First-principles data

r2SCAN+rVV10 shifted to the HSE06 gap gives C$_{22}$H$_{16}$N$_{2}$O$_{8}$ in P$\bar{1}$ a refractive index in the long-wavelength limit of 1.87, an ε$_{∞}$ of 3.50, a n at 589 nm of 1.98, a zero-frequency electronic birefringence Δn(0) of 0.637, an optical anisotropy Δn (589 nm) of 0.808 and a constringence of 9.1.

r2SCAN shifted to the HSE06 gap gives KNa$_{2}$IrN$_{2}$ in Pnnm a refractive index in the long-wavelength limit of 2.15, an ε$_{∞}$ of 4.62, a n at 589 nm of 2.29, a zero-frequency electronic birefringence Δn(0) of 0.392, an optical anisotropy Δn (589 nm) of 0.475 and a constringence of 11.

r2SCAN+rVV10 shifted to the HSE06 gap gives C$_{10}$H$_{10}$Cl$_{2}$N$_{6}$O$_{2}$Zn in P2$_{1}$/m a refractive index in the long-wavelength limit of 1.78, an ε$_{∞}$ of 3.16, a n at 589 nm of 1.82, a zero-frequency electronic birefringence Δn(0) of 0.240, an optical anisotropy Δn (589 nm) of 0.267 and a constringence of 22.

r2SCAN+U shifted to the HSE06 gap predicts that BaCo$_{2}$(PO$_{4}$)$_{2}$·H$_{2}$O in C2 has a refractive index in the long-wavelength limit of 1.69, an ε$_{∞}$ of 2.85, a n at 589 nm of 1.70, a zero-frequency electronic birefringence Δn(0) of 0.019, an optical anisotropy Δn (589 nm) of 0.020 and a constringence of 58.

r2SCAN shifted to the HSE06 gap gives KCmS$_{4}$ in P4/nbm a refractive index in the long-wavelength limit of 2.36, an ε$_{∞}$ of 5.59, a n at 589 nm of 2.51, a zero-frequency electronic birefringence Δn(0) of 0.347, an optical anisotropy Δn (589 nm) of 0.424 and a direct absorption onset at α = 1 μm⁻¹ of 2.89 eV.

r2SCAN+rVV10 shifted to the HSE06 gap predicts that RbLaPo$_{2}$ in R$\bar{3}$m has a refractive index in the long-wavelength limit of 2.55, an ε$_{∞}$ of 6.53, a n at 589 nm of 2.94, a zero-frequency electronic birefringence Δn(0) of 0.174, an optical anisotropy Δn (589 nm) of 0.339 and a direct absorption onset at α = 1 μm⁻¹ of 2.56 eV.

r2SCAN+rVV10 shifted to the HSE06 gap gives RbAlBr6 in P1 a refractive index in the long-wavelength limit of 1.91, an ε$_{∞}$ of 3.64, a n at 589 nm of 2.03, a zero-frequency electronic birefringence Δn(0) of 0.606, an optical anisotropy Δn (589 nm) of 0.843 and a direct absorption onset at α = 1 μm⁻¹ of 3.35 eV.

r2SCAN+U shifted to the HSE06 gap gives Ni$_{5}$O$_{4}$(AsO$_{4}$)$_{2}$ in C2 a refractive index in the long-wavelength limit of 2.52, an ε$_{∞}$ of 6.34, a n at 589 nm of 2.29, a zero-frequency electronic birefringence Δn(0) of 0.589, an optical anisotropy Δn (589 nm) of 0.442 and a direct absorption onset at α = 1 μm⁻¹ of 1.58 eV.

r2SCAN+rVV10 shifted to the HSE06 gap predicts that KPbBiCl6 in P-31c has a refractive index in the long-wavelength limit of 1.89, an ε$_{∞}$ of 3.58, a n at 589 nm of 1.95, a zero-frequency electronic birefringence Δn(0) of 0.041, an optical anisotropy Δn (589 nm) of 0.046 and a constringence of 21.

r2SCAN shifted to the HSE06 gap predicts that BaCF in C2/m has a refractive index in the long-wavelength limit of 1.70, an ε$_{∞}$ of 2.87, a n at 589 nm of 1.72, a zero-frequency electronic birefringence Δn(0) of 0.134, an optical anisotropy Δn (589 nm) of 0.150 and a constringence of 37.

r2SCAN shifted to the HSE06 gap gives Bi$_{6}$MgO$_{8}$(SO$_{4}$)$_{2}$ in C2 a refractive index in the long-wavelength limit of 2.04, an ε$_{∞}$ of 4.17, a n at 589 nm of 2.09, a zero-frequency electronic birefringence Δn(0) of 0.107, an optical anisotropy Δn (589 nm) of 0.120 and a constringence of 29.

r2SCAN shifted to the HSE06 gap with spin–orbit coupling predicts that YBi$_{2}$TaO$_{7}$ in Imma has a refractive index in the long-wavelength limit of 2.41, an ε$_{∞}$ of 5.79, a n at 589 nm of 2.55, a zero-frequency electronic birefringence Δn(0) of 0.075, an optical anisotropy Δn (589 nm) of 0.081 and a constringence of 12.

r2SCAN shifted to the HSE06 gap gives ordered Rb$_{0.5}$K$_{1.5}$MgSn in Pm a refractive index in the long-wavelength limit of 3.37, an ε$_{∞}$ of 11.4, a n at 589 nm of 3.38, a zero-frequency electronic birefringence Δn(0) of 0.708, an optical anisotropy Δn (589 nm) of 1.527 and a direct absorption onset at α = 1 μm⁻¹ of 0.81 eV.

r2SCAN+rVV10 shifted to the HSE06 gap gives PdS$_{2}$O$_{6}$F$_{2}$ in P$\bar{3}$ a refractive index in the long-wavelength limit of 1.64, an ε$_{∞}$ of 2.68, a n at 589 nm of 1.66, a zero-frequency electronic birefringence Δn(0) of 0.083, an optical anisotropy Δn (589 nm) of 0.092 and a constringence of 37.

r2SCAN shifted to the HSE06 gap gives SrAgScF6 in P-31c a refractive index in the long-wavelength limit of 1.49, an ε$_{∞}$ of 2.22, a n at 589 nm of 1.50, a zero-frequency electronic birefringence Δn(0) of 0.016, an optical anisotropy Δn (589 nm) of 0.017 and a constringence of 74.

r2SCAN shifted to the HSE06 gap gives La2HfO5 in C2/c a refractive index in the long-wavelength limit of 2.01, an ε$_{∞}$ of 4.04, a n at 589 nm of 2.05, a zero-frequency electronic birefringence Δn(0) of 0.033, an optical anisotropy Δn (589 nm) of 0.037 and a constringence of 40.

Experiment gives H2S (Pbcm) a refractive index of 1.633 (film, at 670 nm, 80 K, two-angle laser interferometry). r2SCAN+rVV10 shifted to the HSE06 gap gives H$_{2}$S in Pbcm a refractive index in the long-wavelength limit of 1.76, an ε$_{∞}$ of 3.09, a n at 589 nm of 1.79, a zero-frequency electronic birefringence Δn(0) of 0.042, an optical anisotropy Δn (589 nm) of 0.051 and a constringence of 32.

r2SCAN+rVV10 shifted to the HSE06 gap predicts that Ra$_{2}$Po$_{3}$ in P$\bar{1}$ has a refractive index in the long-wavelength limit of 3.24, an ε$_{∞}$ of 10.5, a zero-frequency electronic birefringence Δn(0) of 1.867, an optical anisotropy Δn (589 nm) of 0.014, a direct absorption onset at α = 1 μm⁻¹ of 1.36 eV and a theoretical excess of the optical onset over the energy gap of 0.28 eV.

r2SCAN+rVV10 shifted to the HSE06 gap predicts that Rb3Ta2NCl10 in I4/mmm has a refractive index in the long-wavelength limit of 1.86, an ε$_{∞}$ of 3.46, a n at 589 nm of 1.93, a zero-frequency electronic birefringence Δn(0) of 0.108, an optical anisotropy Δn (589 nm) of 0.146 and a constringence of 17.

r2SCAN+rVV10 shifted to the HSE06 gap predicts that RhSe6Cl3 in R-3c has a refractive index in the long-wavelength limit of 3.08, an ε$_{∞}$ of 9.48, a n at 589 nm of 3.51, a zero-frequency electronic birefringence Δn(0) of 0.190, an optical anisotropy Δn (589 nm) of 0.268 and a direct absorption onset at α = 1 μm⁻¹ of 2.75 eV.

r2SCAN+rVV10 shifted to the HSE06 gap gives K$_{2}$Hf(OH)$_{6}$ in R$\bar{3}$ a refractive index in the long-wavelength limit of 1.63, an ε$_{∞}$ of 2.67, a n at 589 nm of 1.65, a zero-frequency electronic birefringence Δn(0) of 0.005, an optical anisotropy Δn (589 nm) of 0.005 and a constringence of 60.

r2SCAN shifted to the HSE06 gap predicts that K$_{2}$MoAs$_{2}$O$_{9}$ in P2$_{1}$/c has a refractive index in the long-wavelength limit of 1.77, an ε$_{∞}$ of 3.12, a n at 589 nm of 1.80, a zero-frequency electronic birefringence Δn(0) of 0.130, an optical anisotropy Δn (589 nm) of 0.141 and a constringence of 30.

When Sb2Se3 (Sb2S3 type, Pnma) is measured, the electronic permittivity is 13.7 (single crystal, in the basal plane, 300 K, infrared reflectivity). When Sb2Se3 (amorphous) is measured, the refractive index is 3.285 (at 1550 nm, ellipsometry). r2SCAN+rVV10 shifted to the HSE06 gap predicts that Sb$_{2}$Se$_{3}$ in R$\bar{3}$c has a refractive index in the long-wavelength limit of 4.43, an ε$_{∞}$ of 19.6, a n at 589 nm of 5.21, a zero-frequency electronic birefringence Δn(0) of 0.194, an optical anisotropy Δn (589 nm) of 0.248 and a direct absorption onset at α = 1 μm⁻¹ of 0.65 eV.

r2SCAN shifted to the HSE06 gap predicts that rhombohedral NaAg2IrCl6 in R-3 has a refractive index in the long-wavelength limit of 1.94, an ε$_{∞}$ of 3.78, a n at 589 nm of 2.00, a zero-frequency electronic birefringence Δn(0) of 0.085, an optical anisotropy Δn (589 nm) of 0.098 and a constringence of 24.

Experimentally, UO2Cl2(H2O) (phase not stated) has a refractive index of 1.7 (at 589 nm, greatest principal value). r2SCAN shifted to the HSE06 gap with spin–orbit coupling predicts that UO$_{2}$Cl$_{2}$·H$_{2}$O in P2$_{1}$/m has a refractive index in the long-wavelength limit of 1.76, an ε$_{∞}$ of 3.10, a n at 589 nm of 1.79, a zero-frequency electronic birefringence Δn(0) of 0.083, an optical anisotropy Δn (589 nm) of 0.098 and a constringence of 28.

r2SCAN+U shifted to the HSE06 gap predicts that ZnMnSi$_{4}$O$_{10}$ in P4/ncc has a refractive index in the long-wavelength limit of 1.62, an ε$_{∞}$ of 2.64, a n at 589 nm of 1.64, a zero-frequency electronic birefringence Δn(0) of 0.005, an optical anisotropy Δn (589 nm) of 0.006 and a constringence of 63.

r2SCAN shifted to the HSE06 gap gives tetragonal Na2RuF6 in P42/mnm a refractive index in the long-wavelength limit of 1.52, an ε$_{∞}$ of 2.30, a n at 589 nm of 1.53, a zero-frequency electronic birefringence Δn(0) of 0.018, an optical anisotropy Δn (589 nm) of 0.020 and a direct absorption onset at α = 1 μm⁻¹ of 3.49 eV.

r2SCAN+rVV10 shifted to the HSE06 gap predicts that C$_{12}$H$_{18}$IN in P2$_{1}$ has a refractive index in the long-wavelength limit of 1.73, an ε$_{∞}$ of 2.99, a n at 589 nm of 1.76, a zero-frequency electronic birefringence Δn(0) of 0.161, an optical anisotropy Δn (589 nm) of 0.183 and a constringence of 28.

r2SCAN shifted to the HSE06 gap with spin–orbit coupling predicts that Rb2U3HfO12 in R-3m has a refractive index in the long-wavelength limit of 1.93, an ε$_{∞}$ of 3.74, a n at 589 nm of 1.99, a zero-frequency electronic birefringence Δn(0) of 0.004, an optical anisotropy Δn (589 nm) of 0.016 and a constringence of 22.

r2SCAN+U+rVV10 shifted to the HSE06 gap gives BaMnO2I in Cmcm a refractive index in the long-wavelength limit of 1.96, an ε$_{∞}$ of 3.84, a n at 589 nm of 2.01, a zero-frequency electronic birefringence Δn(0) of 0.133, an optical anisotropy Δn (589 nm) of 0.147 and a constringence of 25.

r2SCAN shifted to the HSE06 gap gives RbMnTiS$_{3}$ in P$\bar{1}$ a refractive index in the long-wavelength limit of 2.51, an ε$_{∞}$ of 6.29, a n at 589 nm of 2.79, a zero-frequency electronic birefringence Δn(0) of 0.525, an optical anisotropy Δn (589 nm) of 1.164 and a direct absorption onset at α = 1 μm⁻¹ of 1.87 eV.

r2SCAN+rVV10 shifted to the HSE06 gap gives MgCd$_{2}$Te$_{3}$ in Cc a refractive index in the long-wavelength limit of 2.53, an ε$_{∞}$ of 6.38, a n at 589 nm of 2.84, a zero-frequency electronic birefringence Δn(0) of 0.003, an optical anisotropy Δn (589 nm) of 0.008 and a direct absorption onset at α = 1 μm⁻¹ of 2.18 eV.